ordered Si₀.₅Ge₀.₅ in Cm, monoclinic | GFN1-xTB (tight binding) | shear modulus (VRH average): 39.18 GPa | E_Hill: 100.5 GPa
CF₂Gd₂ in P3̄m1, trigonal | r²SCAN | largest single-site spin moment (m_max): 6.772 μB
Hf2Zr2C3N in R-3m, +0.5% biaxial strain in the (0001) plane | PBEsol | calculated bandgap energy: 0.00 eV
gallium silver telluride GaAgTe₂ in P4̄2₁m, tetragonal | r²SCAN | cell volume per atom: 26.4 A^3/atom; vs experimental value: GaAgTe2 (I-42d): volume = 29.51 Å³/atom (diffraction)
HILi₂O in Pnma, orthorhombic | B3LYP | calculated bandgap energy: 5.94 eV
ordered Si₀.₁Ge₀.₉ in Imm2, orthorhombic, (100)-plane biaxial strain: -1% | SevenNet-l3i5 (machine-learned potential) | total energy per atom referenced to zero strain: 1.676 meV/atom | average in-plane stress (tensile positive): -1.152 GPa
Nb4CP3 in Pmmm | SevenNet-0 (machine-learned potential) | cell volume per atom: 15.1 A^3/atom
ruthenium molybdenum nitride RuMoN₂ in R3̄m, rhombohedral, under 4 GPa pressure | r²SCAN | a: 3.174 Å | c lattice constant: 13.44 Å | D_calc: 9.562 g/cm3 | average nearest-neighbor distance ⟨dNN⟩: 2.140 Å | distance from ruthenium to the closest atom in its first coordination shell: 2.132 Å | maximum first-shell Ru–neighbour separation r_max: 2.132 Å